First-principles data

At the PBE level, c-boron arsenide (+3% biaxial strain parallel to (001)) shows a directionally averaged hole effective mass (harmonic mean) of 0.211 mₑ, an E_strain of 21.19 meV per atom and a mean in-plane stress (negative in compression) of 8.069 GPa.
At the PBEsol level, trigonal GaBPSb (No. 156) (+1.5% biaxial strain parallel to (0001)) shows an elastic stiffness c33 of 226.0 GPa, an elastic stiffness c44 of 47.17 GPa, an E_strain of 5.398 meV per atom, a Poisson's ratio (Hill) of 0.192, a longitudinal sound velocity vl (polycrystalline) of 5.772 km s⁻¹ and an aggregate shear-wave velocity VS of 3.562 km s⁻¹.
At the r²SCAN level, tetragonal HfZr3N4 (No. 123) shows a lowest ω_opt(Γ) (< 0 if imaginary) of 123.5 1/cm.
According to PBEsol, Al3P2As (P3m1) has a D_calc of 2.836 g/cc, an average nearest-neighbour interatomic distance of 2.382 Å, a unit-cell parameter a of 3.917 Å, a cell length c of 9.597 Å and a ⟨dNN⟩ (Al site, 4-fold coordination) of 2.399 Å.
According to PBE, rhombohedral TiMoC (No. 160) has a mean density of states in a window of roughly ±0.2 eV centred on EF of 0.742 states/eV per atom and a mean magnitude of the group velocity on the Fermi surface of 2.563 10⁵ m/s.
According to PBEsol, rock-salt sodium fluoride (uniaxial strain ε = -1% along [111]) has a unit-cell parameter a of 4.639 Å, a D_calc of 2.794 g/cc, an average nearest-neighbour interatomic distance of 2.319 Å, a min. Na–1NN distance of 2.319 Å, a distance from Na to its farthest first-shell neighbor of 2.319 Å and a mean ε_trans of 0.275 %. When unstrained NaF (Fm-3m) is measured, the density is 2.79 g/cm³ (293 K). When unstrained NaF (rock salt, Fm-3m) is measured, a = 4.624 Å.
At the LDA level, zinc-blende SiGe (F-43m) (at 1.5 GPa) shows an atomic volume of 20.2 Å^3/atom.
At the PBEsol level, rock-salt magnesium selenide (No. 225) shows a Poisson's ratio (Hill) of 0.222, a longitudinal sound velocity vl (polycrystalline) of 5.413 km s⁻¹, an aggregate shear-wave velocity VS of 3.236 km s⁻¹ and a Debye characteristic temperature from elastic data of 391.2 K.
At the PBEsol level, tetragonal TiTaC2 (No. 123) shows a calculated energy band gap of 0.00 eV.
According to PBEsol, hexagonal HfWRuC (No. 187) has a mean density of states in a window of roughly ±0.2 eV centred on EF of 0.479 states/eV per atom, an isotropic shear modulus μ (Hill approximation) of 119.3 GPa, a Young's modulus (Voigt–Reuss–Hill average) of 311.3 GPa, an elastic stiffness c11 of 433.5 GPa, an elastic stiffness c12 of 171.0 GPa and an elastic stiffness c13 of 168.1 GPa.
At the PBEsol level, half-Heusler lithium zinc nitride (+3% biaxial strain parallel to (111)) (remark: without LO-TO splitting) shows a highest phonon wavenumber at q = 0 (without LO–TO splitting) of 489 1/cm.
According to r²SCAN, L12 Ni3Ge has an atomic volume of 11.0 Å^3/atom.
At the Vashishta (force field) level, zinc-blende InP (F-43m) (-1.5% uniaxial strain along [111]) shows an atomic volume of 25.1 Å^3/atom. In the lab, unstrained InP (F-43m) shows a volume of 25.27 Å³/atom (diffraction).
At the PET-OMAD-S (machine-learned potential) level, tetragonal Cu2IBr (No. 115) shows an atomic volume of 24.1 Å^3/atom.
According to PBEsol, tetragonal Mg2AgAuSb2 (No. 115) has a mean density of states in a window of roughly ±0.4 eV centred on EF of 0.155 states/eV per atom, an isotropic shear modulus μ (Hill approximation) of 23.85 GPa, a Young's modulus (Voigt–Reuss–Hill average) of 64.52 GPa, a maximum zone-centre phonon frequency ω_max of the modelled cell of 219.7 1/cm, an energy of mixing ΔE_mix (reference states: MgAgSb and MgAuSb, both in space group F-43m) of 1.510 meV per atom and a Poisson's ratio (Hill) of 0.352.
According to vdW-DF2, trigonal RuAgCu2 (No. 156) has a ΔEf of 0.25 eV/atom.